DFT results

[B3LYP] Ba2YCu4O8 (Cmmm): ΔH_f = -1.84 eV per atom
[r²SCAN+rVV10] RbBa2P5O15 (Pc): lattice constant a = 8.649 angstrom, b-axis lattice constant = 7.273 angstrom, unit-cell parameter c = 13.799 angstrom, lattice angle β = 128.39 deg
[BLYP, Reuss's bound, as under hydrostatic pressure] CaZn2 (#74): compression modulus = 33 GPa
[r²SCAN+rVV10] BaY2CuO5 (Y-211) (#62): volume = 13.5 Å³ per atom [experiment: volume = 13.65 Å³/atom (diffraction)]
[r²SCAN with spin-orbit coupling] γ-disilver tungstate, on the r2SCAN structure: computed direct gap E_g^dir = 2.03 eV [experiment: band gap = 3.21 eV (powder, diffuse reflectance)]
[DFT-PBE] barium gadolinium niobate double perovskite (#87): computed bandgap = 2.93 eV
[HSEsol] 1T-zirconium disulphide: volume = 23.0 Å³ per atom
[r²SCAN+rVV10] epsilon-iron monosilicide: compression modulus = 202 GPa [experiment: bulk modulus = 184.7 GPa (B20, powder, 300 K, X-ray diffraction in diamond anvil cell)]
[MS2] Ga4SnS7 (#7): computed bandgap = 2.72 eV [experiment: band gap = 3.1 eV (monoclinic)]
[vdW-DF3-opt2] Mo3Sb7 (trimolybdenum heptaantimonide) (#229): μ_spin(Mo) = 0.00 Bohr magnetons
[hybrid DFT (HSE06)] hexagonal Sc3In: μ_spin(Sc) = 0.43 Bohr magnetons [experiment: ordered moment = 0.045 μB (for Sc, zero-field magnetization extrapolated to T = 0)]
[HSE06 with spin-orbit coupling] rock-salt potassium iodide, on the r2SCAN+rVV10 structure: computed bandgap = 4.69 eV [experiment: band gap = 6.0 eV (rocksalt)]
[AM05] CaTi2O4-type magnesium chromite: compression modulus = 195 GPa [experiment: bulk modulus = 185.4 GPa (with its pressure derivative fixed at 4, by x-ray diffraction under pressure)]
[revPBE+D3] schreibersite (triiron phosphide): magnetic moment = 1.34 Bohr magnetons per atom [experiment: saturation moment per atom = 1.38 μB]
[r²SCAN+D3] zinc orthosilicate-I: computed bandgap = 3.53 eV [experiment: band gap = 5.4 eV (willemite)]
[r²SCANh] orthorhombic palladium disulfide: volume = 20.2 Å³ per atom [experiment: volume = 18.99 Å³/atom (diffraction)]
[LC-ωPBE] Pb3BiV3O12 (#9), on the r2SCAN structure: computed direct gap E_g^dir = 8.86 eV
[revTPSS] LaIn3 (#221): longitudinal sound speed = 3.68 km/s, transverse acoustic velocity = 2.09 km/s, T_Debye = 233 K [experiment: Debye temperature = 170 K (AuCu3 type, calorimetric, fit to heat capacity over 7-300 K)]
[rVV10] gadolinium orthoaluminate perovskite (remark: in its own antiferromagnetic order): magnetic moment = 0.00 Bohr magnetons per atom
[vdW-DF-cx] chalcopyrite zinc germanium diarsenide: shear modulus (isotropic average) = 39.1 GPa, isotropic Young's modulus = 98.0 GPa, isotropic Poisson's ratio = 0.254, C11 = 101 GPa, C12 = 48.1 GPa, C13 = 49.1 GPa
[hybrid DFT (HSE06)] AgAlTe2 (I-42d): computed direct gap E_g^dir = 2.08 eV [experiment: band gap = 2.3 eV]
[MS2] SrB6 (strontium boride) (#221): volume = 10.4 Å³ per atom
[PBE0] wurtzite CdSe (P63mc) (remark: the highest of several in any direction): LO(Γ) frequency = 205 cm^-1 [experiment: zone-centre LO phonon = 210 cm⁻¹]
[DFT-PBEsol] rock-salt NaCl (remark: of the electrons alone, at long wavelengths): n = 1.60, optical birefringence = 0.000 [experiment: refractive index = 1.544 (halite, cubic, at 589 nm)]